Computed values

When Ta₂MnRu in P4/mmm is calculated with r²SCAN, the cell volume per atom is 14.9 Å^3/atom.
We ran r²SCAN on CsEu(SeO₄)₂ in R3̄ and found that its cell volume per atom is 18.6 Å^3/atom.
We ran r²SCAN+rVV10 on C₁₁H₁₀F₂O₂ in P1̄ and found that its cell volume per atom is 9.3 Å^3/atom.
We ran r²SCAN+rVV10 on C₁₀H₄O₂S₂ in P2₁/c and found that its cell volume per atom is 11.4 Å^3/atom.
We ran r²SCAN on FrOsF6 in R-3m and found that its cell volume per atom is 19.6 Å^3/atom.
We ran r²SCAN on KGaO₂ in Pbca and found that its cell volume per atom is 15.0 Å^3/atom. Experiment gives it a volume of 15.07 Å³/atom (diffraction).
We ran r²SCAN on La₄GaSiN in Cmcm and found that its cell volume per atom is 27.9 Å^3/atom.
When Cu2PuO2(PO4)2 in C2/m is calculated with r²SCAN, the cell volume per atom is 13.1 Å^3/atom.
We ran r²SCAN on Ti₅Ir₄Pd in P4/mmm and found that its cell volume per atom is 15.0 Å^3/atom.
When CsUOBr₄ in C2/m is calculated with r²SCAN+rVV10, the cell volume per atom is 31.9 Å^3/atom.
When Rb₂Ga₂As₂O in C2/m is calculated with r²SCAN+rVV10, the cell volume per atom is 23.9 Å^3/atom.
When CuMgMn3O8 in C2/m is calculated with r²SCAN+U, the cell volume per atom is 10.8 Å^3/atom.
When RbUCl₆ in R3̄m is calculated with r²SCAN+U, the cell volume per atom is 32.3 Å^3/atom.
We ran r²SCAN on Ti₄NiIr₃ in I4/mmm and found that its cell volume per atom is 14.5 Å^3/atom.
We ran r²SCAN on Mg3Pd4Sb in R-3m and found that its cell volume per atom is 16.4 Å^3/atom.
We ran r²SCAN on ScZr₂Ge₂ in P4/mbm and found that its cell volume per atom is 19.6 Å^3/atom.